DFT results

r2SCAN+rVV10 run on KSr5Pt6 (P-6m2) finished: theoretical band gap = 0.00 eV
r2SCAN+rVV10 run on orthorhombic palladium diselenide finished: theoretical band gap = 0.00 eV; vs lab value: band gap = 0.4 eV (powder, resistivity)
HSE run on Rb3TaSe4 (Pnma) finished: theoretical band gap = 3.17 eV
HSE run on Na2SrPb (P6_3/mmc) finished: theoretical band gap = 0.00 eV
DD-r2SCANH with spin-orbit coupling run on CdAlSbTe (Pmn21) finished: theoretical band gap = 1.79 eV
r²SCAN run on La3MgON3 (R3m) finished: theoretical band gap = 1.23 eV
HSE run on Bi2Ge2TeSe4 (P-3m1) finished: theoretical band gap = 1.05 eV
HSE run on Ti4Nb2O13 (C2/c) finished: theoretical band gap = 3.64 eV
r²SCAN run on LiCa3N (Pm-3m) finished: theoretical band gap = 0.00 eV
HSE run on Tl5Se2Cl (I4/mcm) finished: theoretical band gap = 0.35 eV
HSE run on KBe(CO3)F (P3) finished: theoretical band gap = 7.35 eV
HSE run on RbCdScTe3 (R3m) finished: theoretical band gap = 1.77 eV
r²SCAN run on Ho2InGe2 (P4/mbm) (remark: 4f levels left out) finished: theoretical band gap = 0.00 eV
HSE run on Li2FeGaTe4 (P-4m2) finished: theoretical band gap = 1.45 eV
HSE run on LiNbF6 (lithium hexafluoroniobate) (R-3) finished: theoretical band gap = 7.61 eV
DD-r2SCANH with spin-orbit coupling run on HfSnS3 (Cmc21) finished: theoretical band gap = 1.88 eV
r2SCAN+rVV10 run on BaHf(BO3)2 (R-3) finished: theoretical band gap = 5.37 eV
HSE run on HgZn3Te4 (I-42m) finished: theoretical band gap = 1.63 eV
r2SCAN+rVV10 run on K3Re2P4 (Cm) finished: theoretical band gap = 0.00 eV
r2SCAN+rVV10 run on CaBeSi (P6_3/mmc) finished: theoretical band gap = 0.00 eV
GW (G0W0 from r2SCAN) run on RbNaNb2O6 (Amm2) finished: theoretical band gap = 3.23 eV
r²SCAN run on UScC2 (R-3m) finished: theoretical band gap = 0.00 eV
r2SCAN+rVV10 run on GeTeS (I2_12_12_1) finished: theoretical band gap = 0.77 eV
HSE run on RbClF2 (P4/mmm) finished: theoretical band gap = 4.50 eV